Compound  Symmetry  System  Functional  Formation energy [eV atom⁻¹]  measured
LiNi9O10  No. 2  -  r²SCAN  -1.2  -
two-layer pseudowollastonite (calcium metasilicate)  -  -  HSE06  -3.1  formation enthalpy = -3.375 eV/atom (pseudowollastonite, 298 K)
Ba6GeO2  No. 12  -  r2SCAN+rVV10  -1.4  -
FeTa3S6  P6322  -  r²SCAN  -1.2  -
MgGa2SiN4  No. 31  -  r2SCAN+rVV10  -1.1  -
Ca3Al2Si3O12 garnet  -  -  r²SCAN  -3.3  formation enthalpy = -6646 kJ/mol (298 K)
Mg2AsN3  Imm2  -  r²SCAN  -0.6  -
CaAu12  No. 139  -  r²SCAN  -0.2  -
Ta4Nb4Ru  No. 139  -  r²SCAN  -0.2  -
Gd3N2Se  No. 164  -  r²SCAN  -1.8  -
Sr2Cu3Ge5  Ibam  -  r²SCAN  -0.4  -
Ca2VO4  No. 14  -  r2SCAN+U  -3.0  -
Ag4P2S7  C2/c  -  r2SCAN+rVV10  -0.3  -
Tl2Fe2HfMo6O24  No. 2  -  r2SCAN+U  -2.0  -
Ca2LaGeN  No. 123  -  r²SCAN  -1.1  -
rhombohedral germanium telluride  -  -  r2SCAN+D4  0.0  formation enthalpy = -49.6 kJ/mol (at 298 K)
padmaite (BiPdSe)  -  -  r2SCAN+rVV10  -0.4  -
Rb2CuTaS4  No. 70  -  r²SCAN  -1.3  -
MgHf16Zr16N32  No. 160  NM calculation  r²SCAN  -1.7  -
LaPd2Ga3  P6/mmm  -  GGA-PBEsol  -0.8  -
Pt2Al  No. 62  -  r²SCAN  -0.9  Pt2Al (Pmma): formation enthalpy = -264 kJ/mol (quoted from the de Boer 1988 and Pretorius 1991 compilations)
ScTiGe4  No. 38  -  r2SCAN+rVV10  -0.5  -
Cs3K7Au2  No. 65  -  r²SCAN  -0.1  -
Hf2Os3Al  No. 166  -  r²SCAN  -0.5  -
Sr2Zn3O5  No. 38  -  r²SCAN  -2.1  -
DyPdPb  No. 189  -  r²SCAN  -0.8  -
Cs8Mg4MoO4(SeO4)7·24H2O  P1  -  r²SCAN  -1.3  -
K2SnCl6  P21/c  -  r²SCAN  -1.7  K2SnCl6 (cubic, Fm-3m): formation enthalpy = -1482 kJ/mol
Mg2Ti3O8  No. 186  -  HSE06  -3.1  -
Zr3Ga3Al  No. 12  -  r²SCAN  -0.7  -
NaGaO2 (sodium gallate)  No. 166  -  r2SCAN+rVV10  -2.1  -
HgCdTeSe  No. 160  -  r2SCANh  -0.5  -